{"formula": "Cu2Ni3Sn2", "sg": "C2/m, monoclinic", "case": "at 9 gigapascals", "xc": "r²SCAN", "volume [A^3/atom]": 15}
{"formula": "HgCdSeTe", "sg": "P3m1, trigonal", "xc": "GGA-PBEsol", "volume [A^3/atom]": 32}
{"formula": "GeSi3C3", "sg": "R3m, rhombohedral", "case": "at 2.5 gigapascals", "xc": "r²SCAN", "lattice constant a [Å]": 3.006, "lattice constant c [Å]": 64.36, "ρ [g/cm3]": 3.815, "average nearest-neighbour interatomic distance [Å]": 1.914, "minimum first-shell distance around Ge [Å]": 1.909, "maximum distance from Ge to its first-shell neighbors [Å]": 3.006}
{"formula": "CoGeO3", "sg": "R32, rhombohedral", "xc": "r²SCAN", "formation energy [eV atom⁻¹]": -1.5}
{"formula": "rock-salt GaN", "sg": "Fm-3m", "xc": "HSEsol+SOC", "calculated minimum direct band gap [eV]": 4.491, "G_VRH [GPa]": 175.3, "Young's modulus E in the Hill approximation [GPa]": 430.9, "c11 [GPa]": 408.2, "c12 [GPa]": 193.8, "c44 [GPa]": 243.7, "measured": "GaN (P63mc): shear modulus = 123 GPa (isotropic average of measured elastic constants), Young's modulus = 295 GPa (nanoindentation); GaN (wurtzite, P63mc): band gap = 3.4 eV (at Γ)"}
{"formula": "TiMoMn4", "sg": "F-43m, cubic", "case": "(001)-plane biaxial strain: -1.6%", "xc": "r²SCAN", "volume [A^3/atom]": 12}
{"formula": "SrMoS4", "sg": "I41/amd, tetragonal", "case": "+4.5% equibiaxial strain in (001), other strain components zero", "xc": "r²SCAN", "hole effective mass (harmonic mean over directions) [mₑ]": 2.196, "elastic strain energy [meV/atom]": 16.45, "half-trace of the in-plane stress tensor (compression negative) [GPa]": 1.793}
{"formula": "Fr4NaAg3S4", "sg": "C2/m", "case": "at 2 GPa", "xc": "r²SCAN", "maximum distance from Fr to its first-shell neighbors [Å]": 3.999, "ΔV/V [%]": -9.436}
{"formula": "MoMn3Te4", "sg": "P-43m, cubic", "xc": "rSCAN", "remark": "doubtful", "net magnetic moment μ [μB/atom]": 1.4}
{"formula": "rutile VO2", "sg": "P42/mnm", "case": "-2.25% uniaxial strain along [110]", "xc": "revTPSS", "DOS within ~0.2 eV of E_F [states/eV per atom]": 0.480, "spin polarisation in the vicinity of the Fermi level [%]": 99.88, "maximum local spin moment [Bohr magnetons]": 1.062}
{"formula": "GeSi12C", "sg": "R3m", "case": "+0.5% biaxial strain in the (0001) plane", "xc": "GGA-PBEsol", "DOS within ~0.4 eV of E_F [states/eV per atom]": 0.072, "elastic strain energy [meV/atom]": 0.582, "half-trace of the in-plane stress tensor (compression negative) [GPa]": 1.026}
{"formula": "NbSnPtTe6", "sg": "R3, rhombohedral", "case": "(0001)-plane biaxial strain: +1%", "xc": "r2SCAN+rVV10", "volume [A^3/atom]": 29}